DFT results

Q: What does HSE give for ordered Sn₀.₄Ge₀.₆S₀.₂Se₀.₈ in R3m?
A: The atomic volume is 24 Å3/atom.

Q: What does AM05 give for OsLiCl₆ in R3̄m (P = 1 GPa)?
A: The atomic volume is 27 Å3/atom.

Q: What does SOGGA give for Al₁₁Cr₄ in P1̄ (P = 4 GPa) (remark: doubtful: the cells may differ in a second way, such as a distortion that only some of them made, so their differences needn't come from the stated change)?
A: The atomic volume is 14 Å3/atom.

Task: estimate the MACE-MPA-0 (machine-learned potential) result for Pd₈W in I4/mmm.
Answer: atomic volume 15 Å3/atom

Q: What does r²SCAN give for WZr₈ in I4/mmm (-1% biaxial strain parallel to (001))?
A: The atomic volume is 22 Å3/atom.

Q: What does r²SCAN give for TaNb₁₁ in Cmmm?
A: The atomic volume is 18 Å3/atom.

Task: estimate the r²SCAN result for Rh₅Hf in Cmmm (+1% biaxial strain parallel to (001)).
Answer: atomic volume 15 Å3/atom

Task: estimate the r²SCAN+rVV10 result for PtSn₂Se₆ in C2/m (+2% biaxial strain parallel to (001)).
Answer: atomic volume 25 Å3/atom

Task: estimate the SCAN+rVV10 result for ZrS₂O₆ in P3̄m1.
Answer: atomic volume 14 Å3/atom

Q: What does r²SCAN give for Cd₃S₂Se in R3m?
A: The atomic volume is 27 Å3/atom.

Q: What does AM05 give for AgRhMg₅ in P4/mmm?
A: The atomic volume is 20 Å3/atom.

Task: estimate the r²SCAN result for In₂Ca₃O₆ in I4/mmm.
Answer: atomic volume 15 Å3/atom

Task: estimate the PET-OMat-S (machine-learned potential) result for In₇Te in Fm3̄m (-1.6% axial strain in the [111] direction).
Answer: atomic volume 29 Å3/atom

Task: estimate the SOGGA result for SnAlCa₆O₂ in Fm3̄m (+3% biaxial strain parallel to (001)).
Answer: atomic volume 22 Å3/atom

Q: What does PET-OMAD-S (machine-learned potential) give for Ga₂Nb₄BC in P3̄m1?
A: The atomic volume is 15 Å3/atom.

Task: estimate the rVV10 result for XeN2O4F2 in P-1.
Answer: atomic volume 16 Å3/atom

Task: estimate the GGA-PBEsol result for cabriite (SnCuPd₂).
Answer: atomic volume 15 Å3/atom

Q: What does r²SCAN give for TlIF6 in R-3m?
A: The atomic volume is 19 Å3/atom.

Task: estimate the rev-vdW-DF2 result for Y₄SnS₇ in P3̄m1 (P = 0.5 GPa).
Answer: atomic volume 25 Å3/atom

Task: estimate the r²SCAN result for ZnSnSb2 in I-42d (+0.8% uniaxial strain along [110]).
Answer: atomic volume 32 Å3/atom

Task: estimate the PET-OMat-S+D3(BJ) (machine-learned potential) result for BaMn2O8 in P-3m1.
Answer: atomic volume 17 Å3/atom

Q: What does GGA-PBEsol give for PtMn in Pmma?
A: The atomic volume is 14 Å3/atom.
Experimentally, PtMn (P4/mmm) has a volume of 13.79 Å³/atom (diffraction).

Q: What does MACE-MPA-0 (machine-learned potential) give for Ru₅Mo₂Nb₃ in P4/mmm?
A: The atomic volume is 16 Å3/atom.

Task: estimate the SevenNet-0 (machine-learned potential) result for Ca2CoNi3 in C2/m (+2.4% uniaxial strain along [010]).
Answer: atomic volume 16 Å3/atom